Calculated properties

r2SCAN gives In$_{5}$N$_{2}$P$_{3}$ (space group Cm) (-3% biaxial strain parallel to (11-20)) a volume of 20.7 Å^3/atom. r2SCAN gives hcp palladium a volume of 15.0 Å^3/atom. Experiment gives Pd (Fm-3m) a volume of 14.71 Å³/atom (diffraction). PET-OMAD-S (machine-learned potential) predicts that Hf$_{2}$VCN$_{2}$ (space group P3m1) has a volume of 10.6 Å^3/atom. SevenNet-0 (machine-learned potential) gives FePt3 (space group P4/mmm) (+1.6% uniaxial strain along [001]) a volume of 14.7 Å^3/atom. Experiment gives unstrained FePt3 (Pm-3m) a volume of 14.42 Å³/atom (diffraction). PBE gives ordered Sn$_{0.5}$Ge$_{0.5}$ (space group P6$_{3}$mc) a volume of 30.5 Å^3/atom. MACE-MPA-0 (machine-learned potential) gives Pb$_{2}$ZrSnO$_{6}$ (space group I4mm) a volume of 14.7 Å^3/atom. PET-MAD-S 1.6 (machine-learned potential) gives hafnium(IV) silicate (space group Cmmm) a volume of 10.1 Å^3/atom. When HfSiO4 (I41/amd) is measured, the volume is 10.73 Å³/atom (diffraction). r2SCAN gives dirhodium trisulfide (space group R-3c) (under 1.5 GPa) a volume of 16.2 Å^3/atom. As measured, Rh2S3 (Pbcn) at ambient pressure has a volume of 15.54 Å³/atom (diffraction). vdW-DF-C09 predicts that CdSnO$_{2}$ (space group P4mm) (under 1 GPa) (remark: doubtful: it relaxed to a cell whose proportions differ from the given one's by over 8%) has a volume of 16.2 Å^3/atom. PBE+D4 gives SrCu$_{2}$O$_{2}$ (space group I4$_{1}$/amd) a volume of 14.9 Å^3/atom. WC predicts that B2 cobalt monoaluminide (space group Pm-3m) has a volume of 11.2 Å^3/atom. PBEsol gives GaAl$_{2}$As$_{3}$ (space group P3m1) a volume of 22.8 Å^3/atom. PET-OMAD-S+D3(BJ) (machine-learned potential) gives Re3S4Cl (space group P-1) (+1.5% biaxial strain in the (001) plane) a volume of 19.0 Å^3/atom. r2SCAN gives 2H-copper(I) gallium oxide (space group P6$_{3}$/mmc) a volume of 10.9 Å^3/atom. In experiments on CuGaO2 (R-3m), the volume is 11.32 Å³/atom (diffraction). PBE gives Co2GeSi (space group P4/mmm) a volume of 11.8 Å^3/atom. PET-OMAD-S (machine-learned potential) gives palladium monosilicide (space group I4/mcm) a volume of 19.2 Å^3/atom. Experiment gives PdSi (Pnma) a volume of 14.51 Å³/atom (diffraction).